First-principles data

cubic scandium fluoride by PBE -> bulk modulus 92 GPa [measured: bulk modulus 60 GPa (powder, high-pressure diffraction in silicone oil)]
cubic germanium telluride in Fm-3m by r2SCAN -> bulk modulus 52 GPa [measured: GeTe (R3m): bulk modulus 49.9 GPa]
Fe4CoNi5 in P4/mmm by EAM (force field) -> bulk modulus 147 GPa
barium monogermanide in Cmcm by LDA -> bulk modulus 36 GPa
cubic perovskite barium zirconate, initialized in Pm-3m symmetry by rigid-ion Morse (force field) -> bulk modulus 180 GPa
BaTi2HfO6 in P4/mmm by PBE -> bulk modulus 174 GPa
ZrPtSi in Pnma by PBE -> bulk modulus 184 GPa
La2TiBiO6 in R3 by MACE-MPA-0+D3(BJ) (machine-learned potential) -> bulk modulus 88 GPa
LuScAl2O6 in P21/c by MACE-MPA-0 (machine-learned potential) -> bulk modulus 146 GPa
SrAl2ZrO6 in P4/mmm by SCAN -> bulk modulus 220 GPa
Sr3GaNbO7 in I4mm by MACE-MPA-0 (machine-learned potential) -> bulk modulus 96 GPa
half-Heusler HfPtGe by PET-OMat-S+D3(BJ) (machine-learned potential) -> bulk modulus 170 GPa
ScSbSe3 in R3m by PET-OMAD-S+D3(BJ) (machine-learned potential) -> bulk modulus 43 GPa
gold by PBEsol (remark: doubtful) -> bulk modulus 175 GPa [measured: bulk modulus 173 GPa (fcc, 293 K, adiabatic, from elastic moduli)]
palladium by WC -> bulk modulus 201 GPa [measured: bulk modulus 180.8 GPa (fcc)]
GaAlBN3 in P3m1 by PET-OMAD-S (machine-learned potential) -> bulk modulus 221 GPa
CrGa4 in C2/m by PET-OMat-S (machine-learned potential) (remark: doubtful: it relaxed to a cell whose proportions differ from the given one's by over 8%) -> bulk modulus 104 GPa
GaFe3O6 in R3 by PET-OMat-S (machine-learned potential) -> bulk modulus 187 GPa
trigonal tellurium by PBE (remark: doubtful) -> bulk modulus 24 GPa [measured: bulk modulus 23 GPa (298 K)]
Ag2GeTe3 in Cc by MACE-MPA-0 (machine-learned potential) -> bulk modulus 33 GPa
VMn3O8 in Pmmm by MACE-MPA-0 (machine-learned potential) -> bulk modulus 135 GPa
Co2AgSn in Fm-3m by PET-OMat-S (machine-learned potential) (remark: not the ground state) -> bulk modulus 140 GPa
Ga3Al2InN3P3 in P31m by PBE -> bulk modulus 104 GPa
RhCoNi2 in C2/m by SevenNet-l3i5 (machine-learned potential) -> bulk modulus 253 GPa